First-principles data

WC predicts that Ge2Sb2Se5 (space group Cm) has a volume per atom of 26.1 Å^3/atom.
DFT-PBEsol gives La8N4S3Se3 (space group Pm, #6) (-1.5% (001) biaxial strain) a volume per atom of 23.9 Å^3/atom.
DFT-PBE gives chalcopyrite silver aluminium telluride (-0.8% (001) biaxial strain) a volume per atom of 31.2 Å^3/atom. Measurements on unstrained AgAlTe2 (I-42d) find a volume of 29.31 Å³/atom (diffraction).
PET-OMAD-S+D3(BJ) (machine-learned potential) gives YSc4N5 (space group Immm) a volume per atom of 11.5 Å^3/atom.
DFT-PBE predicts that HfWO4 (space group P4/mmm, #123) (+3% (110) biaxial strain) has a volume per atom of 11.0 Å^3/atom.
DFT (r2SCAN) gives cubic zirconium oxide (space group Fm-3m, #225) a volume per atom of 11.0 Å^3/atom. Experimentally, ZrO2 (Fm-3m) has a volume of 11.34 Å³/atom (diffraction).
PBE+D3(BJ) predicts that ReWS2Se2 (space group P3m1) (at 3 GPa) has a volume per atom of 17.5 Å^3/atom.
DFT (r2SCAN) predicts that Ni4GeSi3 (space group R3, #146) (+0.5% (0001) biaxial strain) has a volume per atom of 11.6 Å^3/atom.
PBE+D3 gives Cs2PbGeI6 (space group P4/mmm) (at 1.5 GPa) a volume per atom of 44.6 Å^3/atom.
DFT-PBE gives wurtzite ZnS (space group P63mc) (-3% uniaxial strain along [1-100]) a volume per atom of 19.9 Å^3/atom. Experiment gives unstrained ZnS (P63mc) a volume of 19.81 Å³/atom (diffraction).
r2SCAN+D4 predicts that MgGaAlSe4 (space group I-4, #82) (under 4 GPa pressure) has a volume per atom of 23.2 Å^3/atom.
rigid-ion Morse (force field) predicts that Mg4GeSiO8 (space group P3m1, #156) (+3% (0001) biaxial strain) has a volume per atom of 11.6 Å^3/atom.
DFT-PBEsol predicts that Ni3In2Sb2 (space group C2/m, #12) has a volume per atom of 17.7 Å^3/atom.
DFT (LDA) gives Co4GeSi3 (space group R3, #146) a volume per atom of 10.6 Å^3/atom.
PET-OMat-S (machine-learned potential) predicts that Ge3Si3N8 (space group R3, #146) (-1% (10-10) biaxial strain) has a volume per atom of 10.5 Å^3/atom.
SevenNet-l3i5 (machine-learned potential) gives rock salt lanthanum nitride a volume per atom of 18.7 Å^3/atom. As measured, it has a volume of 18.62 Å³/atom (diffraction).